In the lab, Sr2TiO4 (I4/mmm) shows a band gap of 3.33 eV (Ruddlesden-Popper n=1 layered perovskite, tetragonal, powder, UV-Vis diffuse reflectance). When Ruddlesden-Popper strontium orthotitanate in No. 139 is calculated with DFT-PBE, the calculated band gap is 1.96 eV.
We ran MACE-MPA-0 (machine-learned potential) on magnesium cadmium zinc oxide (Mg2CdZnO4) in No. 123 (+1% isotropic strain within the (110) plane) and found that its lowest q = 0 optical phonon frequency ν_opt (minus sign if imaginary) is 93.59 cm-1.
We ran PET-OMAD-S (machine-learned potential) on LiCu2 intermetallic in No. 164 and found that its incompressibility is 86 GPa.
When FeCu intermetallic in No. 123 is calculated with EAM (force field) (remark: doubtful: it relaxed to a cell whose proportions differ from the given one's by over 8%), the lowest q = 0 optical phonon frequency ν_opt (minus sign if imaginary) is 86.74 cm-1.
We ran DFT-PBEsol on cadmium mercury selenide (CdHgSe2) in No. 156 (-1.5% isotropic strain within the (11-20) plane) and found that its volume per atom is 28.3 Å³ per atom.
When BaSrCaMgSi2O8 in No. 156 (ε_[0001] = -3%, uniaxial) is calculated with DFT-PBE (remark: doubtful), the reciprocal of the direction-averaged inverse hole effective mass is 2.801 m₀.
We ran DFT-PBE on europium palladium germanide (EuPd2Ge2) in No. 129 (at 4 gigapascals) and found that its a is 4.298 Å, its c lattice constant is 10.19 Å, its density is 8.994 g/cc, its mean NN distance is 2.644 Å, its minimum first-shell coordination distance d_min of Pd is 2.458 Å and its longest center-to-vertex distance in the Pd coordination polyhedron is 2.526 Å.
When CaIrO3 (Cmcm) is measured, the band gap is 0.34 eV (post-perovskite, resistivity). We ran RPBE on CaIrO3 in Cmcm and found that its calculated band gap is 0.00 eV.
We ran DFT (LDA) on InAl2NSb2 in No. 119 and found that its volume per atom is 21.7 Å³ per atom.
When fluorite-type CoSi2 in Fm-3m is calculated with DFT-r2SCAN (remark: without LO-TO splitting), the highest phonon wavenumber at q = 0 (without LO–TO splitting) is 351 cm-1.
We ran DFT-PBEsol on scandium gallium nitride (Sc4GaN5) in No. 160 and found that its volume per atom is 13.7 Å³ per atom.
We ran CHGNet 0.3.0 (machine-learned potential) on zinc-blende AlP in F-43m and found that its volume per atom is 20.9 Å³ per atom.
When lithium iron sulfide (LiFeS2) in No. 164 (strained +3.6% in shear between [0001] and [1-100]) is calculated with DFT (LDA), the calculated band gap is 0.00 eV.
When Ga4P3As in No. 38 (ε_[100] = +2.25%, uniaxial) is calculated with DFT (LDA), the strain energy E_s is 4.092 meV atom⁻¹ and the uniaxial tensile stress (negative in compression) is 2.946 GPa.
We ran PBE+U on gadolinium thallium telluride (GdTl9Te6) in No. 87 and found that its net magnetization is 0.44 μB/atom.
When an isolated sheet of titanium vanadium zirconium sulfide (TiVZrS6) is calculated with revPBE, the electronic density of states near the Fermi level (within about 0.2 eV) is 0.458 states/eV per atom, the spin polarisation of the electronic states near the Fermi level is 70.59 % and the largest single-site spin moment (m_max) is 0.860 μ_B.